Compound; Symmetry; System; expt.; Method; Result
In3As2Sb; Cm; Cm order with 44% unlike pairs; -; r²SCAN; "lattice constant a 22.98 Å; lattice constant b 4.434 Å; lattice constant c 7.671 Å; density 5.550 g/cm³; mean distance to the nearest neighbour 2.675 Å; β of the conventional cell 109.4 °"
Pt4PdNi3Si8; Pm; -0.8% biaxial strain in the (001) plane; -; LDA; "lattice constant a 5.350 Å; lattice constant b 3.427 Å; lattice constant c 11.71 Å; density 9.959 g/cm³; mean distance to the nearest neighbour 2.333 Å; shortest distance from Ni to its first shell of neighbours 2.273 Å"
Ta2Nb4CN2; C2; -0.5% uniaxial strain along [001]; -; r²SCAN; "lattice constant a 5.344 Å; lattice constant b 9.261 Å; lattice constant c 4.923 Å; density 10.54 g/cm³; mean distance to the nearest neighbour 2.163 Å; shortest distance from Nb to its first shell of neighbours 2.167 Å"
GaP; -; -; a = 5.448 Å (zincblende, X-ray powder diffraction), density = 4.13 g/cm³ (zincblende, 300 K); LDA; "lattice constant a 5.387 Å; density 4.279 g/cm³; mean distance to the nearest neighbour 2.333 Å; shortest distance from Ga to another atom 2.333 Å"
Ca3Ag3AsP2; P-6; -; -; PBEsol; "lattice constant a 6.989 Å; lattice constant c 4.178 Å; density 5.456 g/cm³; mean distance to the nearest neighbour 2.737 Å"
MnP-type NiSi; Pnma; -; a = 5.178, b = 3.331 Å (orthorhombic Pnma, Pnma setting, powder XRD, on the paper's own axes), density = 5.927 g/cm³ (X-ray); PBE; "lattice constant a 5.144 Å; lattice constant b 3.390 Å; lattice constant c 5.603 Å; density 5.899 g/cm³; mean distance to the nearest neighbour 2.287 Å; shortest distance from Ni to another atom 2.287 Å"
alpha-CdSO4; -; -1.5% uniaxial strain along [001]; "CdSO4 (Pmn21): a = 6.558, b = 4.698, c = 4.719 Å (diffraction, on the paper's own axes); unstrained CdSO4 (orthorhombic, Pmn21): density = 4.69 g/cm³ (298 K)"; PBE; "lattice constant a 6.628 Å; lattice constant b 4.859 Å; lattice constant c 4.813 Å; density 4.466 g/cm³; mean distance to the nearest neighbour 1.622 Å; shortest distance from O to its first shell of neighbours 1.481 Å"
ordered W0.5Mo0.5Te2; Cm; -0.8% uniaxial strain along [010]; -; rev-vdW-DF2; "lattice constant a 14.32 Å; lattice constant b 3.513 Å; lattice constant c 6.145 Å; density 8.583 g/cm³; mean distance to the nearest neighbour 2.730 Å; shortest distance from W to its first shell of neighbours 2.732 Å"
NbP; I41md; at 2.5 GPa; "NbP (non-centrosymmetric tetragonal, I41md) at ambient pressure: a = 3.335, c = 11.379 Å (300 K, powder XRD); NbP (β, I41md) at ambient pressure: density = 6.54 g/cm³ (X-ray)"; PBEsol; "lattice constant a 3.310 Å; lattice constant c 11.21 Å; density 6.703 g/cm³; mean distance to the nearest neighbour 2.507 Å; shortest distance from Nb to its first shell of neighbours 2.507 Å; longest distance from Nb to its first shell of neighbours 2.514 Å"
A-type La2O3; -; -1.5% biaxial strain in the (0001) plane; unstrained La2O3 (hexagonal, P-3m1): a = 3.945, c = 6.151 Å, density = 6.51 g/cm³ (X-ray); PBEsol; "lattice constant a 3.846 Å; lattice constant c 6.152 Å; density 6.864 g/cm³; mean distance to the nearest neighbour 2.396 Å; shortest distance from O to its first shell of neighbours 2.323 Å; longest distance from O to its first shell of neighbours 2.687 Å"
BaLuMn4O7; Cc; -; -; PBE+U; "lattice constant a 6.346 Å; lattice constant b 11.31 Å; lattice constant c 10.51 Å; β of the conventional cell 92.10 °"
arsenopyrite-type CoSb2; -; +1% uniaxial strain along [100]; "CoSb2 (P21/c): a = 6.508, b = 6.388, c = 6.543 Å (powder, on the paper's own axes); unstrained CoSb2 (arsenopyrite, P21/c): density = 8.37 g/cm³ (298 K)"; PBE; "lattice constant a 6.596 Å; lattice constant b 6.401 Å; lattice constant c 6.575 Å; density 8.165 g/cm³; mean distance to the nearest neighbour 2.541 Å; shortest distance from Co to its first shell of neighbours 2.516 Å"
HfAgTeSe; R3m; at 8 GPa; -; PBEsol; "lattice constant a 3.600 Å; lattice constant c 22.00 Å; density 9.946 g/cm³; mean distance to the nearest neighbour 2.716 Å"
GaAl2; I4/mmm; -; -; PBEsol; "lattice constant a 2.895 Å; lattice constant c 11.91 Å; density 4.113 g/cm³; mean distance to the nearest neighbour 2.839 Å"
LuNbO4; P2/c; -; -; r²SCAN; "lattice constant a 5.058 Å; lattice constant b 5.362 Å; lattice constant c 5.257 Å; density 7.765 g/cm³; mean distance to the nearest neighbour 1.962 Å; β of the conventional cell 95.36 °"
TlInAsBr; Fmmm; +3% biaxial strain in the (001) plane; -; PBE; "lattice constant a 7.471 Å; lattice constant b 11.56 Å; lattice constant c 11.99 Å; density 6.076 g/cm³; mean distance to the nearest neighbour 2.943 Å; shortest distance from In to its first shell of neighbours 2.678 Å"
ordered Hf0.75Zr0.25O2; Pmm2; -; -; PBEsol; "lattice constant a 3.561 Å; lattice constant b 7.121 Å; lattice constant c 5.142 Å; density 9.611 g/cm³; mean distance to the nearest neighbour 2.061 Å; shortest distance from O to its first shell of neighbours 2.056 Å"
MnZnO2; Pmc21; -1% biaxial strain in the (001) plane; -; PBE; "lattice constant a 3.303 Å; lattice constant b 5.731 Å; lattice constant c 5.451 Å; density 4.902 g/cm³; mean distance to the nearest neighbour 2.016 Å; shortest distance from O to its first shell of neighbours 2.002 Å"
Li3FeN2; Ibam; -1.2% uniaxial strain along [010]; Li3FeN2 (Ibam): a = 4.872, b = 9.677, c = 4.792 Å (powder, X-ray diffraction, on the paper's own axes); PBEsol; "lattice constant a 4.757 Å; lattice constant b 9.286 Å; lattice constant c 4.617 Å; density 3.409 g/cm³; mean distance to the nearest neighbour 1.970 Å; shortest distance from N to its first shell of neighbours 1.885 Å"
NaAlH4; I41/a; -; a = 5.024, c = 11.353 Å (scheelite type), density = 1.28 g/cm³ (tetragonal); PBE; "lattice constant a 4.998 Å; lattice constant c 11.10 Å; density 1.294 g/cm³; mean distance to the nearest neighbour 1.768 Å; shortest distance from Al to its first shell of neighbours 1.641 Å; longest distance from Al to its first shell of neighbours 1.641 Å"
BaCaCd4Sb4; P2/m; -; -; PBE; "lattice constant a 7.916 Å; lattice constant b 4.807 Å; lattice constant c 8.271 Å; density 5.879 g/cm³; mean distance to the nearest neighbour 3.000 Å; β of the conventional cell 90.24 °"
Ta3W4Ag; Pm; -0.5% uniaxial strain along [010]; -; PBE; "lattice constant a 2.764 Å; lattice constant b 4.632 Å; lattice constant c 10.65 Å; density 16.94 g/cm³; mean distance to the nearest neighbour 2.750 Å; shortest distance from W to its first shell of neighbours 2.710 Å"
NbMo2; P-3m1; -; -; r²SCAN; "lattice constant a 4.503 Å; lattice constant c 2.790 Å; density 9.652 g/cm³; mean distance to the nearest neighbour 2.756 Å; shortest distance from Mo to its first shell of neighbours 2.750 Å; longest distance from Mo to its first shell of neighbours 2.790 Å"
Ti3P-type Ta3Si; -; +0.8% uniaxial strain along [001]; "unstrained Ta3Si (PTi3 type, P42/n): density = 14.11 g/cm³; unstrained Ta3Si (Ti3P type, P42/n): a = 10.19, c = 5.17 Å"; r²SCAN; "lattice constant a 10.15 Å; lattice constant c 5.233 Å; density 14.08 g/cm³; mean distance to the nearest neighbour 2.577 Å; shortest distance from Ta to its first shell of neighbours 2.569 Å; longest distance from Ta to its first shell of neighbours 3.235 Å"